DFT results

crystal; symmetry; case; method; remark; V/N [Å^3/atom]; lab value
MgSnO2; P4mm; -; PBE+D3(BJ); -; 17.1; -
TlSe-type InGaSe2; I4/mcm; -1.5% biaxial strain in the (110) plane; LDA; -; 23.4; -
zinc-blende gallium nitride; F-43m, cubic; -; PBE; -; 11.8; GaN (P63mc): volume = 11.52 Å³/atom (diffraction)
Al2GaIn3N6; P3m1, trigonal; +1.2% equibiaxial strain in (11-20); PET-OMat-S (machine-learned potential); -; 13.7; -
L10 NiCu; P4/mmm; -; PBE; -; 11.4; -
Sc3AlN4; Pm; -2% biaxial strain in the (010) plane; SevenNet-l3i5 (machine-learned potential); doubtful; 12.6; -
Sc3BSn; Pm-3m, cubic; -; LDA; -; 18.8; volume = 19.10 Å³/atom (diffraction)
LiSbHf2O6; I-42m, tetragonal; pressure: 2 GPa; SevenNet-0 (machine-learned potential); -; 12.9; -
AlGa2N3; Cm, monoclinic; +3% equibiaxial strain in (100); PBEsol; -; 11.5; -
MoZrHf2N4; Pmm2, orthorhombic; -; MACE-MPA-0 (machine-learned potential); -; 11.6; -
sulvanite-type Cu3TaS4; P-43m; -; PBE; -; 21.5; -
AlCoTa; Cmmm, orthorhombic; -; PBEsol; -; 13.9; -
TaZrPb2O6; P4/mmm, tetragonal; -; PBEsol; -; 13.7; -
TaCuS3; Pnma, orthorhombic; +2% equibiaxial strain in (001); SevenNet-0 (machine-learned potential); -; 20.7; unstrained TaCuS3 (Pnma): volume = 19.80 Å³/atom (diffraction)
BaSrTi2O6 (BST50); Amm2, orthorhombic; uniaxial strain ε = -0.5% along [100]; rigid-ion Morse (force field); doubtful; 12.4; -
NiCuSrF6; P-31c, trigonal; -; PBE+U; -; 14.4; -
Au2Y; I4/mmm, tetragonal; -; PBEsol; -; 20.3; -
BiTeF; P63mc, hexagonal; -; PET-MAD-S 1.6+D3(BJ) (machine-learned potential); -; 27.1; -
MgCdSSe; P3m1, trigonal; -0.75% equibiaxial strain in (0001); PET-MAD-S 1.6 (machine-learned potential); -; 25.5; -
TaMoCuAl5; P4/mmm; -2% biaxial strain in the (001) plane; PBEsol; -; 14.5; -
Hf2LaNaO6; I-42m, tetragonal; -2% equibiaxial strain in (110); PBE; -; 13.1; -
ordered Hf0.8Zr0.2N; R-3m, rhombohedral; pressure: 15 GPa; PET-MAD-S 1.6 (machine-learned potential); -; 11.1; -
Al5CuCo; Cm, monoclinic; +0.5% equibiaxial strain in (010); PET-OMat-S (machine-learned potential); -; 14.4; -
MoCSi; I4mm, tetragonal; -1.6% equibiaxial strain in (001); PBEsol; -; 11.1; -
NbTa2Si6; C222, orthorhombic; -; PBEsol; -; 14.4; -
Zn6PrLaSi4; P6/mmm, hexagonal; +1.2% equibiaxial strain in (0001); PET-OMat-S (machine-learned potential); -; 18.7; -
ScInN2; R-3m; +1% biaxial strain in the (0001) plane; PBE; -; 12.5; -
Al2CuPt; P4/mmm, tetragonal; -; SevenNet-0 (machine-learned potential); -; 14.1; -
SnK4S4; P-43m, cubic; -0.75% equibiaxial strain in (001); PBE; -; 31.3; -
ordered GaAs0.5Sb0.5; Pmc21, orthorhombic; uniaxial strain ε = +1% along [100]; SevenNet-0+D3(BJ) (machine-learned potential); -; 25.7; -
TiZrHfN3; Imm2, orthorhombic; -; vdW-DF-C09; -; 11.0; -
ordered PbS0.4Se0.6; R-3m, rhombohedral; uniaxial strain ε = +0.5% along [11-20]; PBE; -; 28.9; -